{"compound": "BN", "space_group": "P-6m2, #187", "system": "two-dimensional structure, 3 layers", "method": "MS2", "VBM depth below vacuum [eV]": 5.9}
{"compound": "MnSb2F12", "space_group": "P-1, #2", "system": "two-dimensional structure, 1 layer", "method": "HSE06", "VBM depth below vacuum [eV]": 9.9}
{"compound": "rutile TiO2(100)", "space_group": "P42/mnm, #136", "system": "11.5 Å film", "method": "PBEsol", "VBM depth below vacuum [eV]": 7.6, "measured": "TiO2 (P42/mnm): ionisation energy = 7.57 eV (single crystal, (001) face, UPS work function plus XPS valence-band edge)"}
{"compound": "CaV2O6", "space_group": "C2/m", "system": "(110) surface, 13.8 Å film", "method": "PBE", "VBM depth below vacuum [eV]": 7.3}
{"compound": "2H-AlP(10-10)", "system": "10.1 Å film", "method": "PBE0@PBE", "VBM depth below vacuum [eV]": 6.5}
{"compound": "Cr2SOBr2", "system": "sheet", "method": "PBEsol", "remark": "doubtful", "VBM depth below vacuum [eV]": 5.5}
{"compound": "Al3In2GaSe6", "system": "sheet", "method": "r2SCAN", "remark": "doubtful", "VBM depth below vacuum [eV]": 6.0}
{"compound": "Al3In2As4Sb(11-20)", "space_group": "R3m, #160", "system": "6.3 Å film", "method": "PBEsol", "VBM depth below vacuum [eV]": 5.2}
{"compound": "rocksalt LuN(001)", "system": "14.3 Å film", "method": "PBE+D3(BJ)", "VBM depth below vacuum [eV]": 3.3}
{"compound": "lonsdaleite (C)", "system": "(10-10) slab, 13.1 Å film, hydrogen-capped", "method": "vdW-DF", "VBM depth below vacuum [eV]": 3.4}
{"compound": "Si3C(11-20)", "space_group": "P3m1, #156", "system": "3.4 Å film", "method": "r2SCAN+D4", "VBM depth below vacuum [eV]": 4.7}
{"compound": "BiMgK", "system": "thin (100)-oriented layer, about 7 Å thick (on the ordered crystal's own axes)", "method": "HSE06", "VBM depth below vacuum [eV]": 3.9}
{"compound": "wurtzite CuCl(10-10)", "system": "13.2 Å film", "method": "HSEsol", "VBM depth below vacuum [eV]": 6.7}
{"compound": "In2SeS(100)", "space_group": "Pmn21, #31", "system": "8.1 Å film", "method": "RPBE", "VBM depth below vacuum [eV]": 5.3}
{"compound": "KLuF4", "space_group": "R-3m", "system": "(11-20) surface, 7.8 Å film", "method": "PBE", "VBM depth below vacuum [eV]": 7.3}
{"compound": "Al4P3As(010)", "space_group": "Cm, #8", "system": "5.9 Å film", "method": "HSE06", "VBM depth below vacuum [eV]": 6.0}
{"compound": "NaCl(110)", "system": "4.0 Å film", "method": "PBE", "VBM depth below vacuum [eV]": 6.6, "measured": "NaCl (Fm-3m): ionisation energy = 9 eV"}
{"compound": "Bi2O2S", "space_group": "I4/mmm", "system": "(101) surface, 11.1 Å film", "method": "PBE", "VBM depth below vacuum [eV]": 4.8}
{"compound": "Zn4MgSeTe4(100)", "space_group": "Imm2, #44", "system": "4.4 Å film", "method": "PBEsol", "VBM depth below vacuum [eV]": 5.5}
{"compound": "Cd2PI(11-20)", "space_group": "P3m1, #156", "system": "6.5 Å film", "method": "PBEsol", "VBM depth below vacuum [eV]": 5.4}
{"compound": "fergusonite NbYO4(110)", "system": "9.5 Å film", "method": "PBEsol", "VBM depth below vacuum [eV]": 5.3}
{"compound": "TiSiC2", "space_group": "P63mc", "system": "(10-10) surface, 5.6 Å film", "method": "PBEsol", "VBM depth below vacuum [eV]": 5.3}
{"compound": "Al3GaS6(010)", "space_group": "Cm, #8", "system": "5.4 Å film", "method": "PBEsol", "VBM depth below vacuum [eV]": 5.9}
{"compound": "AlScN2(11-20)", "space_group": "P3m1, #156", "system": "6.7 Å film", "method": "PBE", "VBM depth below vacuum [eV]": 4.4}
{"compound": "KO3Br", "space_group": "R3m", "system": "(11-20) surface, 12.1 Å film", "method": "PBE", "VBM depth below vacuum [eV]": 6.5}
{"compound": "anti-Ruddlesden-Popper Sr4Sb2O(100)", "space_group": "I4/mmm, #139", "system": "9.9 Å film", "method": "PBE+D4", "VBM depth below vacuum [eV]": 2.7}
{"compound": "PaYO4(110)", "space_group": "I41/amd, #141", "system": "3.8 Å film", "method": "r2SCAN0", "VBM depth below vacuum [eV]": 6.8}
{"compound": "rutile GeO2(001)", "system": "7.2 Å film", "method": "LDA", "VBM depth below vacuum [eV]": 7.1}
{"compound": "PtS2", "space_group": "P-3m1, #164", "system": "two-dimensional structure, 3 layers", "method": "HSE06", "VBM depth below vacuum [eV]": 5.8}
{"compound": "Bi4S3Te3", "space_group": "C2/m, #12", "system": "two-dimensional structure, 2 layers", "method": "PBE+D3(BJ)", "VBM depth below vacuum [eV]": 5.1}
{"compound": "Cd5S4Se(11-20)", "space_group": "R3m, #160", "system": "8.3 Å film", "method": "r2SCAN", "VBM depth below vacuum [eV]": 6.2}
{"compound": "NaAsF6", "system": "thin (001)-oriented layer, about 8 Å thick (on the ordered crystal's own axes)", "method": "PBEsol", "VBM depth below vacuum [eV]": 9.8}